Calculated properties

Mg2Sc2InGaC4 (space group I-42m) was studied in PET-OMat-S (machine-learned potential), where its highest Γ-point phonon frequency of the simulation cell equals 556.5 1/cm.

Experiment gives MgZnO2 (alloy, P63mc) a band gap of 4.5 eV (film). Within PBE0@PBE, MgZnO2 (space group P-4m2) is found to have a calculated bandgap energy of 4.5 eV.

Within PBEsol, the (10-10) surface of delta′-NbN (space group P63/mmc) (5.2 Å film) (remark: doubtful: it includes the strain energy of another functional's geometry) is found to have an E$_{surf}$ of 2.4 J/m^2.

Experimentally, MoO3 (Pnma) has a band gap of 2.9 eV. Within vdW-DF-cx, molybdite (molybdenum(VI) oxide) is found to have a calculated bandgap energy of 1.6 eV.